BaBiNaO6Ti (F-43m), uniaxial [001] strain of -1% | DFT (PBE) (remark: doubtful) | calculated band gap: 0.70 eV
cubic perovskite PbSnO3 (Pm-3m) | DFT (PBEsol) | volume: 13.5 Å³/atom [experiment: PbSnO3 (Fd-3m): volume 15.39 Å³/atom (diffraction)]
Sr2HfRuO6 (I4/m) | SevenNet-0 (machine-learned potential) | formation energy: -2.60 eV/atom
hcp Y (P6<sub>3</sub>/mmc, #194) | r2SCAN meta-GGA | volume: 33.5 Å³/atom [experiment: volume 33.18 Å³/atom (diffraction)]